Simulation summary

Formula	Symmetry	System	Theory	Remark	Result	measured
hcp Hf	P63/mmc, no. 194	neutral point defect N_i, 36 atoms per supercell, pure elements as reference	vdW-DF-cx	doubtful: it includes the strain energy of another functional's geometry	formation energy E_f -4.60 eV	-
CaZn2As2	P-3m1, no. 164	-	PBE+D3	doubtful: it includes the strain energy of another functional's geometry	formation energy per atom -0.66 eV atom⁻¹	-
Si4GeC3	P-43m	-	SevenNet-l3i5 (machine-learned potential)	-	isotropic aggregate VS 4.562 km s⁻¹; θD from the mean sound velocity 640.9 K	-
ZrSSe	P3m1	sheet, 2 layers	HSE06@PBE	-	calculated electronic band gap 1.53 eV	bulk ZrSSe (alloy, P-3m1): band gap 1.32 eV (optical absorption)
NaAuSe	P63/mmc, no. 194	(11-20) slab, t_film = 8.8 Å	r2SCAN+D3(BJ)	-	calculated minimum direct energy gap 2.445 eV	-
In2SeS	R3m	sheet, 2 layers	r2SCAN+D3(BJ)	-	calculated minimum direct energy gap 1.607 eV	-
GeSi2N4	P21/m, no. 11	point defect Se_N (site 3 of 4), 1 out of 16	WC	doubtful: it includes the strain energy of another functional's geometry	substitution energy 4.63 eV	-
Co2InSb	P21, no. 4	(100) slab, t_film = 14.8 Å	DFT (PBEsol)	-	γ_surf 1.39 J m-2	-